Q: What does EV93 give for Ga2S2Te (I4_1md) (-3% equibiaxial strain in (110)) (remark: doubtful)?
A: The electron effective mass is 0.52 m₀.

Measurements on CCl2F2 (Fdd2) find a = 10.168, b = 14.964, c = 5.1 Å (1.5 K, powder neutron diffraction, on the paper's own axes).
Task: estimate the HSE06+D3 result for CFC-12 (CCl2F2) (Fdd2) (at 4 gigapascals).
Answer: cell length a 9.579 angstrom, lattice parameter b 13.95 angstrom, c-axis lattice parameter 4.789 angstrom, ρ_calc 2.510 g/cm3, ⟨d_NN⟩ 1.495 angstrom and shortest Cl–neighbor distance in the first coordination shell 1.725 angstrom

Task: estimate the DFT (r2SCAN) result for CaMgSb2 (I4/mmm).
Answer: K_0 40 GPa

Q: What does r2SCAN+SOC give for ScRh4Ga3 (R-3m)?
A: The mean atomic volume is 14 Å³/atom.